Computed values

N12 gives a sheet of chromium palladium oxide CrPd2O6 [C2/m] (layer count 2) a largest on-site spin moment of 1.957 Bohr magnetons. DFT (r2SCAN) predicts that ordered Ge0.25Si0.75 [Pmm2] has a lattice parameter a of 3.870 Å, a unit cell dimension b of 6.392 Å and a c-axis length of 6.693 Å. r²SCAN+rVV10 gives a sheet of silicon monotelluride [P-3m1] (layer count 4) a ⟨dNN⟩ of 2.672 Å, a thickness t measured between outermost atomic centres of 28.46 Å and an average spacing between adjacent layers of 7.990 Å. r²SCAN+D3(BJ)-ATM gives the lithium ruthenium bromide Li2RuBr6 [P-31m] an E_f of -1.2 eV atom⁻¹. DFT (r2SCAN) gives Pb substituting for Sb in ZrRuSb [F-43m] (1 in 8) a substitution energy of 1.6 eV. MS2 predicts that a neutral Sn-on-Pb antisite (site 2 of 3) in SnPb3Se2Te2 [P4mm] (32 atoms/cell) has a computed energy separation between the highest filled and lowest empty states of 0.159 eV. r²SCAN+D3(BJ) gives the intermetallic AgCu7(110) surface [P4/mmm] (thickness t = 7.4 Å) an E_vac − EF of 4.5 eV. hybrid DFT (HSE06) gives a neutral S vacancy in Sc3S2 [R-3m] (35-atom cell) a mean density of states in a window of roughly ±0.4 eV centred on EF of 0.601 states/eV per atom. hybrid DFT (HSE06) gives intermetallic Ba2Ga7Sn [P-4m2] (remark: doubtful) a mean density of states in a window of roughly ±0.4 eV centred on EF of 0.256 states/eV per atom. DFT (r2SCAN) predicts that a Cd substitutional on Au (site 1 of 3) in intermetallic Sr2MgAu4In3 [C222] (site fraction 1/12) has a lattice parameter a of 6.649 Å, a unit cell dimension b of 6.599 Å, a c-axis length of 11.35 Å, an average distance from the dopant site to its 4 nearest neighbors of 2.849 Å and a lattice volume change on a per-atom basis of 0.322 %. AM05 predicts that TiTa2Si3C6 [P3m1] has a mean density of states in a window of roughly ±0.4 eV centred on EF of 0.310 states/eV per atom. HSE03+SOC predicts that the Ti2HfC2N(110) surface [I4mm] (thickness t = 8.8 Å) (remark: doubtful: it includes the strain energy of another functional's geometry) has a surface energy of 1.4 J m-2. PET-OMat-S (machine-learned potential) predicts that the (10-11) face of copper silicide Cu3Si2 [R-3m] (thickness t = 6.9 Å) has a surface energy of 1.1 J m-2. DFT (r2SCAN) gives a neutral Fe-on-Ga antisite (site 2 of 2) in ordered FeGa0.5Al0.5 [Pm-3m] (32-atom simulation cell, with respect to the elemental phases) a formation energy E_f of -1.3 eV. DFT (r2SCAN) predicts that a neutral Mg vacancy (site 2 of 3) in MgCdS2 [P3m1] (48-atom cell, from the pure elements) has a formation energy E_f of 6.5 eV. rev-vdW-DF2 gives a sheet of TaMoReS6 [Cm] (2 layers) a computed band gap of 0.8 eV. Measurements on MgGeO3 (C2/c) find a volume of 10.88 Å³/atom (293 K, diffraction). DFT (r2SCAN) gives CaIrO3-type magnesium metagermanate a cell volume per atom of 9 Å3/atom. r²SCAN+D4 gives InSb3Te6 [Pm] (remark: doubtful: it includes the strain energy of another functional's geometry) an E_f of -0.2 eV atom⁻¹. DFT (PBEsol) gives a Ga substitutional on Al (13-fold site) in intermetallic Mn2FeAl3 [P4/mmm] (site fraction 1/12) a substitution energy of 0.3 eV. optB88-vdW gives the (11-20) surface of Ta10Ge7 [P-31m] (7.7 Å film) (remark: doubtful: it includes the strain energy of another functional's geometry) a surface energy of 2.0 J m-2. OFR2 predicts that a S substitutional on As in NiAs-type aluminium arsenide [P63/mmc] (site fraction 1/18) (remark: doubtful) has a mean density of states in a window of roughly ±0.4 eV centred on EF of 0.140 states/eV per atom. hybrid DFT (HSE06) gives a neutral S monovacancy (next to 4 Zn) in ordered Hg0.2Zn0.8S0.4Te0.6 [Cm] (30-atom simulation cell, with respect to the elemental phases) a formation energy E_f of 3.6 eV. rev-vdW-DF2 gives 211 MAX phase vanadium aluminium carbide a mean density of states in a window of roughly ±0.4 eV centred on EF of 0.556 states/eV per atom. PBEsol+DMFT gives the (10-10) surface of Hf2VN3 [P-3m1] (10.8 Å film) a maximum dynamically screened moment of a d shell in the paramagnetic state of 0.779 Bohr magnetons, a largest instantaneous d-shell magnetic moment of 1.930 Bohr magnetons and a mass enhancement factor of 1.346. hybrid DFT (HSE06) gives the SnTi4PN2(11-20) surface [P-6m2] (thickness t = 6.2 Å) a computed band gap of 0.0 eV. DFT (r2SCAN) predicts that intermetallic VAu3 [I4/mmm] has a mean density of states in a window of roughly ±0.4 eV centred on EF of 0.670 states/eV per atom and a largest on-site spin moment of 2.562 Bohr magnetons. hybrid DFT (HSE06) predicts that a neutral S monovacancy (site 3 of 6) in ordered Cd0.125Zn0.875S0.75Te0.25 [P3m1] (48 atoms/cell) has an average outward displacement of the defect's nearest neighbors of 0.032 Å and a maximum host-atom displacement Δr_max of 0.833 Å. DFT (r2SCAN) predicts that an Ir substitutional on Pt (next to 3 Hf, 1 In and 8 Pt) in intermetallic HfPt4In [P21/m] (site fraction 1/16) has a substitution energy of 0.8 eV. DFT (LDA) predicts that a Ge substitutional on In (4-fold site) in indium sulfide In5S8 [I-4m2] (site fraction 1/10) (remark: doubtful: it includes the strain energy of another functional's geometry) has a substitution energy of 0.5 eV. hybrid DFT (HSE06) gives a Sb substitutional on P (3-fold site) in barium phosphide BaP3 [C2/m] (site fraction 1/24) a computed widest gap in the density of states around EF of 1.151 eV and a computed energy separation between the highest filled and lowest empty states of 1.151 eV. hybrid DFT (HSE06) predicts that the GaIn2As2Sb(10-10) surface [P-3m1] (thickness t = 10.2 Å) has a computed band gap of 0.0 eV. DFT (r2SCAN) gives a neutral Cu-on-Ni antisite in intermetallic Ba2NiCu [R3m] (28-atom simulation cell, with respect to the elemental phases) a formation energy E_f of -0.2 eV.